Calculated properties

We ran PBEsol on In3Al3Sb2As4 (P3m1) (remark: doubtful: the gap is so narrow that the bands may be crossed or inverted) and found that its calculated minimum direct energy gap is 0.080 eV. We ran PBEsol on NbTi4N5 (I4/mmm) and found that its average DOS within approximately ±0.2 eV of the Fermi level is 0.406 states/eV per atom, its Voigt–Reuss–Hill shear modulus is 189.9 GPa, its polycrystalline Young's modulus (Hill) is 472.5 GPa, its second-order elastic constant C11 is 547.3 GPa, its second-order elastic constant C12 is 241.2 GPa and its second-order elastic constant C13 is 130.8 GPa. When BaAl4O7 (C2/c) (+2.4% uniaxial strain along [001]) is calculated with PBEsol, the energy relative to the unstrained structure is 3.723 meV/atom and the σ (uniaxial, tension positive) is 3.773 GPa. When CdZnSe2 (P4/mmm) is calculated with HSE06, the calculated energy band gap is 0.0 eV. Experimentally, CdZnSe2 (alloy, F-43m) has a band gap of 2.1 eV (experimental value quoted from Adachi's 2009 compilation). When MgNbFeAl (F-43m) (on the lattice of MgNbRuAl) is calculated with PBEsol, the maximum spin magnetic moment on a single atom is 0.000 μB, the Poisson's ratio νH in the Hill approximation is 0.324, the speed of sound (longitudinal, polycrystalline) is 5.601 km s⁻¹, the aggregate shear-wave velocity VS is 2.861 km s⁻¹ and the ΘD (elastic) is 384.6 K. When TcCuF6 (R-3) (-0.75% biaxial strain in the (0001) plane) is calculated with PBEsol, the energy relative to the unstrained structure is 0.415 meV/atom and the mean in-plane stress σ∥ (positive = tensile) is -0.302 GPa. We ran r²SCAN on Cr4IrCoSi2 (P-4m2) (remark: doubtful) and found that its average DOS within approximately ±0.2 eV of the Fermi level is 0.413 states/eV per atom, its spin polarisation near the Fermi level is 74.79 %, its Voigt–Reuss–Hill shear modulus is 92.16 GPa, its polycrystalline Young's modulus (Hill) is 237.6 GPa, its second-order elastic constant C11 is 325.0 GPa and its second-order elastic constant C12 is 70.40 GPa. We ran PBEsol on NiPSiO (Pmc21) and found that its ΔHf is -1.0 eV atom⁻¹. When RbKH2S2O6 (P1) (+1.5% uniaxial strain along [001]) is calculated with PBEsol, the cell volume per atom is 14 Å^3/atom. When K2TaSBr5 (I4mm) is calculated with PET-OMAD-S (machine-learned potential), the lowest zone-center optical phonon frequency (negative if imaginary) is -26.53 cm^-1. We ran r²SCAN on Cs2AgAuS2 (P-6m2) and found that its cell volume per atom is 29 Å^3/atom. When Mg2SnSiN4 (I-4) (-3% biaxial strain in the (001) plane) is calculated with vdW-DF2, the energy relative to the unstrained structure is 13.57 meV/atom and the mean in-plane stress σ∥ (positive = tensile) is -5.764 GPa. We ran MACE-MPA-0 (machine-learned potential) on Nb8AlCo3Mo4 (Pm-3m) and found that its lowest zone-center optical phonon frequency (negative if imaginary) is 118.9 cm^-1. When 1T-stannic selenide is calculated with HSE06, the calculated minimum direct energy gap is 1.857 eV. Experiment gives it a smallest direct gap of 1.62 eV (CdI2 type (C6), direct transition, optical absorption). We ran PBEsol on MgBe3Se4 (P-43m) (+3% biaxial strain in the (001) plane) and found that its orientationally averaged effective hole mass (harmonic average) is 0.437 m_e, its energy relative to the unstrained structure is 10.01 meV/atom and its mean in-plane stress σ∥ (positive = tensile) is 2.744 GPa. When MgSc2Co (P4/mmm) is calculated with r²SCAN, the average DOS within approximately ±0.2 eV of the Fermi level is 0.346 states/eV per atom, the average Fermi velocity is 4.658 10⁵ m/s, the spin polarisation near the Fermi level is 73.42 %, the Voigt–Reuss–Hill shear modulus is 44.37 GPa, the polycrystalline Young's modulus (Hill) is 108.3 GPa and the second-order elastic constant C11 is 141.7 GPa. When WAlO4 (C2/m) (-1.2% biaxial strain in the (001) plane) is calculated with HSE06, the calculated energy band gap is 2.4 eV. We ran MACE-MPA-0 (machine-learned potential) on FeCo2Ge (P4/mmm) and found that its second-order elastic constant C44 is 134.2 GPa, its Poisson's ratio νH in the Hill approximation is 0.336, its speed of sound (longitudinal, polycrystalline) is 5.886 km s⁻¹, its aggregate shear-wave velocity VS is 2.929 km s⁻¹ and its ΘD (elastic) is 430.5 K. When NiMnSb2O8 (Cmmm) is calculated with r²SCAN, the cell volume per atom is 11 Å^3/atom. We ran PBEsol+SOC on Ni2Cu (Immm) and found that its average DOS within approximately ±0.2 eV of the Fermi level is 1.564 states/eV per atom, its maximum spin magnetic moment on a single atom is 0.441 μB and its maximum absolute m_orb over all atomic sites is 0.044 μB. We ran HSE06 on ZrTa7C4 (Pm) and found that its calculated energy band gap is 0.0 eV. We ran PET-OMat-S (machine-learned potential) on MnScSb2 (P-3m1) and found that its ΔHf is -0.4 eV atom⁻¹. When Sr2FeTaO6 (P4/mmm) is calculated with LDA, the average DOS within approximately ±0.2 eV of the Fermi level is 0.267 states/eV per atom, the spin polarisation near the Fermi level is -44.99 % and the maximum spin magnetic moment on a single atom is 3.130 μB. When AsSb3S3Te3 (Pm) is calculated with r²SCAN+D3(BJ), the theoretical density is 5.427 g/cc, the mean nearest-neighbour (NN) spacing is 2.686 angstrom, the lattice parameter a is 6.938 angstrom, the lattice parameter b is 4.024 angstrom, the length of lattice vector c is 10.38 angstrom and the cell angle beta (conventional cell) is 104.0 degrees.